Calculated properties

Compound  Space group  System  Method  V/N [Å3/atom]  expt.
KCuC2  P4/mmm  -  r2SCAN  22  KCuC2 (P42/mmc): volume = 22.92 Å³/atom (diffraction)
ordered Hg0.5Zn0.5Se0.5Te0.5  R3m  -  PBE0  29  -
La3CoSn  Pm-3m  -  optB86b-vdW+U  29  -
FrK3I4  Cmmm  -  r2SCAN+SOC  49  -
La4Se3O4  Amm2  (010) in-plane biaxial strain of -1.6%  AM05  20  unstrained La4Se3O4 (Amm2): volume = 21.19 Å³/atom (diffraction)
cubic rubidium calcium chloride  -  -  r2SCAN  31  -
BaSr2ZrSn2O9  P3m1  -  HSE06  14  -
TaZrMo2P4  Amm2  -  PBEsol  15  -
ordered In0.5Ga0.5Sb  P3m1  -  PET-OMAD-S (machine-learned potential)  32  -
Ta2Nb4C3  P3m1  -  PBEsol  14  -
PtCuAl  P-3m1  -  r2SCAN  14  -
ordered Ba0.2Sr0.4Ca0.4O  C2/m  -  HISS+SOC  16  -
W2Ru3Al3  Amm2  -  PET-OMAD-S (machine-learned potential)  14  -
Zn4In3HgAl4  I4mm  -  optPBE-vdW  20  -
PdNi2Ge4  R-3m  (0001) in-plane biaxial strain of +3%  PBEsol  16  -
ScPdNi4  F-43m  +3% [110] uniaxial strain  SevenNet-0 (machine-learned potential)  13  -